Computed values

Within r2SCAN+rVV10, RbK2CuS2 (C2/c) is found to have a computed bandgap of 2.45 eV.

Within HSE06, Hg₂GeSe₄ (I4̄, No. 82) is found to have a computed bandgap of 1.24 eV. Experiment gives it an optical gap of 1.17 eV (at an unstated temperature, by diffuse reflectance).

Within optB86b-vdW, indium orthoborate (InBO₃) (R32, No. 155) is found to have a computed bandgap of 2.37 eV. In experiments on InBO3 (R-3c), the band gap is 5.4 eV (powder).

hafnium tin carbide MAX phase (P6₃/mmc, No. 194) was studied in r²SCAN, where its computed bandgap equals 0.00 eV.